Calculated properties

With PET-OMAD-S (machine-learned potential), we obtain for a B20 AlPt(110) slab [P2_13] (slab thickness = 6.9 Å) a surface energy of 1.8 J/m².
With PBE, we obtain for a neutral carbon antisite on the germanium site (C_Ge) (site 1 of 2) in trigonal ordered Ge0.4Si0.6C [P3m1] (calculated in a cell of 40 atoms) a mean outward shift of the defect site's first shell of neighbours of -0.270 Å and a largest shift of a host atom of 0.288 Å.
Calculations on a 2D form of rhombohedral cadmium chloride [R-3m] (1L nanosheet) with r²SCAN+D3(BJ) yield a cleavage energy of 0.2 J/m².
Experimentally, AuScSn (F-43m) has a = 6.422 Å (MgAgAs type, X-ray powder diffraction). Calculations on half-Heusler AuScSn with PBEsol yield a lattice constant a of 6.419 Å.
With r²SCAN, we obtain for hafnium on the titanium site (Hf_Ti) in B1 titanium carbide (sublattice concentration 1/16) a substitution energy of 0.1 eV.
Experiment gives the (110) surface of AlSb (F-43m) an ionisation energy of 5.22 eV ((110) face). Calculations on a zinc-blende aluminum antimonide(110) slab (slab thickness = 10.9 Å) with vdW-DF-C09 yield an ionization energy of 4.8 eV.
Calculations on the (110) surface of rock-salt PbTe [Fm-3m] (4.6 Å film) with PBE yield a mean distance to the nearest neighbour of 3.057 Å, a distance between the film's outermost nuclei of 2.450 Å and a shortest distance between two atoms of 3.057 Å.
Calculations on the neutral oxygen vacancy (V_O) (next to 1 Mg and 3 Zr) in hexagonal Mg2O8Zr3 [P6_3mc] (26-atom supercell, referenced to the pure elements) with r²SCAN yield a formation energy of 7.4 eV.
Calculations on a neutral Sb-on-Te antisite in LiSbTe2 [P-3m1] (36-atom cell, from the pure elements) with rev-vdW-DF2 (remark: doubtful) yield a formation energy of 0.8 eV.
With revPBE+D3(BJ), we obtain for phosphorus on the tin site (P_Sn) in cubic ordered Sn0.75Si0.25C [P-43m] (sublattice concentration 1/12) (remark: doubtful: it includes the strain energy of another functional's geometry) a substitution energy of 0.2 eV.
Calculations on platinum on the palladium site (Pt_Pd) in orthorhombic Au2In3Pd [Cmmm] (sublattice concentration 1/6) with PET-OMAD-S (machine-learned potential) (remark: doubtful: it relaxed to a cell whose proportions differ from the given one's by over 8%) yield a substitution energy of 0.3 eV.
With r²SCAN, we obtain for Pb substituting for Ge in Ni4GeSi3 [R3] (1 in 4) a density of states within about 0.4 eV of the Fermi level of 0.379 states/eV per atom.
With PBEsol, we obtain for a neutral Zn vacancy in MgZnO2 [P4/mmm] (32-atom cell, from the pure elements) a formation energy of 3.8 eV.
With PBE, we obtain for an orthorhombic AlAs2Ga2N(010) slab [Imm2] (slab thickness = 5.7 Å) a work function of 4.5 eV.
With PBEsol, we obtain for tin on the indium site (Sn_In) in 3R-silver indium oxide (sublattice concentration 1/7) a substitution energy of -0.1 eV.
With optB88-vdW, we obtain for the (001) surface of Au2AgSn [Cmcm] (9.8 Å film) (remark: doubtful) a density of states within about 0.2 eV of the Fermi level of 0.343 states/eV per atom.
Calculations on rock-salt hafnium nitride [Fm-3m] with PBE yield a density of states within about 0.4 eV of the Fermi level of 0.297 states/eV per atom.
With WC, we obtain for rhombohedral BiFeO3 [R3c] (remark: not the ground state; doubtful: it includes the strain energy of another functional's geometry) a formation energy of -1.2 eV per atom.
Calculations on the (100) surface of Ni2GeSi [Pmn21] (6.8 Å film) with PBEsol (remark: doubtful: it includes the strain energy of another functional's geometry) yield a surface energy of 1.9 J/m².
With PBE+D3, we obtain for a sheet of SiS2 [P21/c] (2 layers) an electron affinity of 3.3 eV.
With LDA, we obtain for a rhombohedral CdPbSTe(11-20) slab [R3m] (slab thickness = 8.4 Å) (remark: doubtful: it includes the strain energy of another functional's geometry) a surface energy of 0.4 J/m².
With HSE06@PBE, we obtain for the (010) surface of Ga3AlAs2P2 [Cm] (9.8 Å film) a calculated smallest direct gap of 1.945 eV.
With r²SCAN, we obtain for a neutral sodium self-interstitial (Na_i) in monoclinic ordered K0.2Na0.8Cl [C2/m] (calculated in a cell of 30 atoms) a largest shift of a host atom of 0.571 Å.
Calculations on Co substituting for Cu in sulvanite-type Cu3TaS4 [P-43m] (1 in 12) with PET-OMat-S (machine-learned potential) yield a substitution energy of 0.5 eV.